Computed values

PBEsol gives Zn<sub>6</sub>Se<sub>2</sub>TeS<sub>3</sub> in P1, no. 1 a lowest optical phonon at the zone centre (negative if imaginary) of 56.67 cm⁻¹, a mean electronic relative permittivity of 7.107 and a long-wavelength refractive index (mean over directions) of 2.666.
PET-MAD-S 1.6+D3(BJ) (machine-learned potential) gives MgCdAt<sub>4</sub> in I4<sub>1</sub>/a, no. 88 a bulk modulus of 14 GPa.
PET-OMAD-S+D3(BJ) (machine-learned potential) predicts that GaBAs<sub>2</sub> in P-4m2, no. 115 (at 6 GPa) has a mean lattice thermal conductivity at 300 K of 59.07 W/(m K), a lattice thermal conductivity across the c axis at 300 K of 65.59 W/(m K), a lattice thermal conductivity along the c axis at 300 K of 46.04 W/(m K) and a mean lattice thermal conductivity at 300 K with a single isotope of each element of 61.34 W/(m K).
r2SCAN gives Ba4Zn2Bi3P in Cm a calculated band gap of 0.60 eV.
r2SCAN+rVV10 gives Zr<sub>2</sub>GeSiO<sub>8</sub> in I-4, no. 82 a volume of 10.1 Å³ per atom.
In the lab, HfGe (Pnma) shows a band gap of 0 eV (metallic, no gap). HSE06 predicts that HfGe in Fm-3m, no. 225 has a calculated band gap of 0.00 eV.
PET-OMat-S (machine-learned potential) predicts that Ti<sub>4</sub>N in Cmmm, no. 65 has a lowest optical phonon at the zone centre (negative if imaginary) of 50.52 cm⁻¹.
PBEsol+SOC predicts that FeNi2Ag in R-3m has a calculated band gap of 0.00 eV.
HSE06 gives Na2CN2 in C2/m a calculated smallest direct gap of 4.419 eV.
r2SCAN+D4 gives famatinite Cu<sub>3</sub>SbS<sub>4</sub> in I-42m, no. 121 a density of states within about 0.4 eV of the Fermi level of 0.222 states/eV per atom.
SCAN+rVV10 gives Mg<sub>2</sub>HgO<sub>3</sub> in P-6m2, no. 187 a volume of 13.4 Å³ per atom.
PBEsol predicts that SrNiRuGe2 in I-4m2 (+3% biaxial strain in the (001) plane) has a density of states within about 0.2 eV of the Fermi level of 0.555 states/eV per atom, an energy relative to the unstrained cell of 17.40 meV/atom and a mean in-plane stress, positive in tension of 4.485 GPa.
PBEsol gives LuScZnIn in I4/mmm, no. 139 a bulk modulus of 76 GPa.
AM05 gives AuMg<sub>4</sub> in I4/mmm, no. 139 a formation energy of -0.23 eV per atom.
HISS predicts that ZrVBr<sub>6</sub> in P-31m, no. 162 has a largest spin moment on one atom of 2.630 μB.
r2SCAN predicts that La<sub>3</sub>O<sub>4</sub>Cl in P4/mmm, no. 123 has a lowest optical phonon at the zone centre (negative if imaginary) of -27.53 cm⁻¹, a mean electronic relative permittivity of 3.932, a long-wavelength refractive index (mean over directions) of 1.983 and a birefringence (extraordinary less ordinary index) of -0.169.
PBEsol predicts that Er<sub>3</sub>InO in Pm-3m, no. 221 (on the lattice of Sc3InO) has a magnetic moment of 1.46 μB per atom.
LDA gives RbScO<sub>2</sub> in P6<sub>3</sub>/mmc, no. 194 (at 6 GPa) (remark: without LO-TO splitting) a highest zone-center phonon of 629 cm⁻¹.
LC-ωPBE gives RbBa2SbO in P4/mmm a calculated band gap of 4.89 eV.
PET-MAD-S 1.6 (machine-learned potential) gives PbO<sub>2</sub> in I4<sub>1</sub>/amd, no. 141 (+3% biaxial strain in the (100) plane, other dimensions held) an energy relative to the unstrained cell of 20.68 meV/atom and a mean in-plane stress, positive in tension of 6.446 GPa.
PBEsol predicts that SrAlInSnO<sub>6</sub> in R3, no. 146 (+2% biaxial strain in the (11-20) plane) has a lowest optical phonon at the zone centre (negative if imaginary) of 93.03 cm⁻¹, a mean electronic relative permittivity of 3.480 and a long-wavelength refractive index (mean over directions) of 1.865.
AM05 predicts that Ga5NAs4 in I-4m2 has a volume of 20.0 Å³ per atom.
LDA gives In<sub>4</sub>SnO<sub>8</sub> in C2/m, no. 12 (remark: doubtful: it relaxed to a cell whose proportions differ from the given one's by over 8%) a volume of 13.4 Å³ per atom.
HSE06 gives NbTa in Cmmm a volume of 17.9 Å³ per atom.
r2SCAN gives SrAg<sub>2</sub>AlGe in C2, no. 5 a density of states within about 0.4 eV of the Fermi level of 0.354 states/eV per atom and a highest zone-centre vibration of the computed cell of 266.6 cm⁻¹.
r2SCAN gives Sr<sub>2</sub>RuCdO<sub>6</sub> in C2/m, no. 12 a density of states within about 0.4 eV of the Fermi level of 0.351 states/eV per atom, a spin polarisation near the Fermi level of 97.75 % and a largest spin moment on one atom of 1.227 μB.
HSE06 gives Zr<sub>2</sub>MoAu in P4/mmm, no. 123 (+1.5% shear strain between [100] and [001]) a calculated band gap of 0.00 eV.
HSE12s predicts that In2AlNSb2 in P3m1 has a bulk modulus of 60 GPa.
Stillinger-Weber (force field) predicts that Zn4HgSeTe4 in I-4 has a volume of 28.1 Å³ per atom.
In the lab, unstrained InP (sphalerite, F-43m) shows a band gap of 1.3 eV. r2SCAN gives zinc blende InP in F-43m, no. 216 (-2% biaxial strain in the (110) plane) a calculated band gap of 1.06 eV.
r2SCAN gives In2Ga4AlN7 in Imm2 a density of 6.097 g/cm³, a mean distance to the nearest neighbour of 1.986 Å, a lattice constant a of 3.257 Å, a lattice constant b of 3.258 Å, a lattice constant c of 32.52 Å and a mean distance from the N site to its 4 nearest neighbours of 2.004 Å.
r2SCAN+SOC gives LuMnNO in P4/mmm, no. 123 (remark: not the ground state) a density of states within about 0.2 eV of the Fermi level of 0.107 states/eV per atom, a largest spin moment on one atom of 4.430 μB and a largest orbital moment on one atom, in size of 0.002 μB.